Task: estimate the r²SCAN-L result for MnP-type PdSi [Pnma, #62] (-2.4% biaxial strain in the (100) plane).
Answer: cell volume per atom 14.7 A^3/atom
When unstrained PdSi (Pnma) is measured, the volume is 14.65 Å³/atom (diffraction).

Task: estimate the r²SCAN-L result for D03 Mg3La.
Answer: cell volume per atom 25.7 A^3/atom
As measured, it has a volume of 26.29 Å³/atom (diffraction).